Calculations on tetragonal Co5Al4Sn [P4/mmm] with DFT (r2SCAN) yield a volume of 12 Å³/atom.
With optB88-vdW, we obtain for LaMg2Si2 [P-3m1] a volume of 25 Å³/atom.
Calculations on monoclinic RbTlIn2ICl3 [Pm] with PET-OMat-S (machine-learned potential) yield a volume of 39 Å³/atom.
Calculations on cubic Zn3PbTe4 [Pm-3m] with MACE-MPA-0 (machine-learned potential) yield a volume of 27 Å³/atom.
Calculations on monoclinic C2H2N4O12 [P2_1/c] with r2SCAN+D3(BJ) yield a volume of 11 Å³/atom. As measured, it has a volume of 11.43 Å³/atom (173 K, diffraction).
With MACE-MPA-0 (machine-learned potential), we obtain for cubic SrAlBr6 [Fm-3m] a volume of 44 Å³/atom.
With GAM, we obtain for rhombohedral CaLa2CoO6 [R-3] a volume of 13 Å³/atom.
With DFT (r2SCAN), we obtain for monoclinic HgBe4SeTe4 [Cm] (at 4.5 GPa) a volume of 22 Å³/atom.
Calculations on monoclinic NiRh7Pd2 [C2] (+1.6% biaxial strain parallel to (001)) with PET-OMat-S (machine-learned potential) yield a volume of 14 Å³/atom.
With r2SCAN+D3(BJ), we obtain for InBi2 [P6/mmm] a volume of 31 Å³/atom.
With SCAN, we obtain for hcp tantalum a volume of 18 Å³/atom. When Ta (P-421m) is measured, the volume is 18.41 Å³/atom (diffraction).
With DFT-PBEsol, we obtain for Ta2O5 [C2/m] (+2.4% uniaxial strain along [100]) a volume of 18 Å³/atom. Experiment gives unstrained Ta2O5 (Pmmm) a volume of 12.73 Å³/atom (diffraction).
Calculations on rhombohedral HgZn3S3Te [R3m] (+0.8% biaxial strain parallel to (0001)) with N12 yield a volume of 23 Å³/atom.
Calculations on orthorhombic YBO2Se [Cmc2_1] (uniaxial strain ∥ [010]: +1.2%) with DFT (r2SCAN) yield a volume of 20 Å³/atom.
Calculations on Ti5Nb4Al [P4/mmm] with DFT (r2SCAN) yield a volume of 17 Å³/atom.
Calculations on monoclinic TiMoReSe6 [Cm] with rev-vdW-DF2 yield a volume of 21 Å³/atom.